Ga2Se2Te (R-3m) / DFT-LDA / mean atomic volume 22.4 Å³/atom [experiment: Ga2Se2Te (I41md): volume = 28.26 Å³/atom (diffraction)]
ordered Ta0.5Nb0.5N (Pmm2), at 5 gigapascals / revPBE / mean atomic volume 10.9 Å³/atom
zirconium diphosphide (Pnma), uniaxial [010] strain of +1% / MACE-MPA-0 (machine-learned potential) / mean atomic volume 16.3 Å³/atom [experiment: unstrained ZrP2 (Pnma): volume = 16.69 Å³/atom (diffraction)]
Ni4Hg3Sn3 (P2/m), +0.75% biaxial strain in the (001) plane / DFT-LDA / mean atomic volume 17.0 Å³/atom
TaSi3CGe3 (Cm) / PET-MAD-S 1.6 (machine-learned potential) / mean atomic volume 18.9 Å³/atom
Cs2SeBr6 (Fm-3m) / PBE+D3(BJ) / mean atomic volume 34.8 Å³/atom
titanium orthosilicate (I41md), at 6 gigapascals / PET-OMat-S (machine-learned potential) / mean atomic volume 9.1 Å³/atom
KZnCO3F (P-6m2) / SevenNet-l3i5 (machine-learned potential) / mean atomic volume 13.1 Å³/atom [experiment: KZnCO3F (P-6c2): volume = 13.02 Å³/atom (293 K, diffraction)]
Hf2Nb5N7 (C2/m) / r²SCAN / mean atomic volume 11.0 Å³/atom
La2ZnTiO6 (Fm-3m) / SevenNet-0 (machine-learned potential) / mean atomic volume 12.5 Å³/atom [experiment: La2ZnTiO6 (P21/c): volume = 12.33 Å³/atom (diffraction)]
HfTaNbN3 (Imm2), +1.2% uniaxial strain along [001] / GGA-PBE / mean atomic volume 11.2 Å³/atom
Cu6SeS5 (Cm), (010) in-plane biaxial strain of -1.6% / r²SCAN / mean atomic volume 16.9 Å³/atom
ScCu2GaO4 (P-3m1), +3% biaxial strain in the (0001) plane / r²SCAN / mean atomic volume 12.3 Å³/atom
Hf3Cr3CN5 (P3m1) / GGA-PBE / mean atomic volume 10.4 Å³/atom
fluorite-type barium chloride, uniaxial [001] strain of +0.75% / GGA-PBE / mean atomic volume 33.5 Å³/atom [experiment: unstrained BaCl2 (Fm-3m): volume = 32.95 Å³/atom (diffraction)]
WSSe (P-6m2), 30% unlike-species pairs, P-6m2 ordering / GFN1-xTB (tight binding) / mean atomic volume 17.9 Å³/atom
ordered Al0.5Ga1.5O3 (R3), (10-10) in-plane biaxial strain of -0.8% / PET-OMAD-S (machine-learned potential) / mean atomic volume 9.3 Å³/atom
ilmenite-type MnNiO3 / GGA-PBE / mean atomic volume 9.4 Å³/atom
Fe7Co3Pd3Ni (P4mm) / GGA-PBE / mean atomic volume 12.5 Å³/atom
TiCoNiSi3 (R3m) / GGA-PBE / mean atomic volume 13.9 Å³/atom
AgCuPdSn (F-43m) / MACE-MPA-0 (machine-learned potential) / mean atomic volume 16.8 Å³/atom
BaTl2 (P63/mmc), (0001) in-plane biaxial strain of +1.5% / GGA-PBEsol / mean atomic volume 33.6 Å³/atom
K2TaNbO6 (R3m) / SevenNet-0 (machine-learned potential) / mean atomic volume 13.4 Å³/atom
ordered Hf0.25Ti0.75O2 (Immm), uniaxial [010] strain of +1.5% / GGA-PBE / mean atomic volume 11.3 Å³/atom
Na3BaLuSe4 (P-43m), uniaxial [001] strain of +1% / PET-MAD-S 1.6 (machine-learned potential) / mean atomic volume 33.1 Å³/atom
BiPb (R-3m) / GGA-PBEsol / mean atomic volume 32.7 Å³/atom
ordered Al0.75Sc0.25N (P-43m), uniaxial [110] strain of +0.8% / GGA-PBE / mean atomic volume 11.7 Å³/atom
Fe3CoPtNi (P4mm) / GGA-PBEsol / mean atomic volume 11.8 Å³/atom
wurtzite InN (P63mc) / DFT-LDA / mean atomic volume 15.1 Å³/atom [experiment: volume = 15.39 Å³/atom (diffraction)]
MoAl (Cmme) / EAM (force field) (remark: doubtful: it relaxed to a cell whose proportions differ from the given one's by over 8%) / mean atomic volume 16.7 Å³/atom
WMo3 (P2/m) / MACE-MPA-0 (machine-learned potential) / mean atomic volume 15.8 Å³/atom
ordered PbSe0.125Te0.875 (C2/m) / GGA-PBE / mean atomic volume 34.7 Å³/atom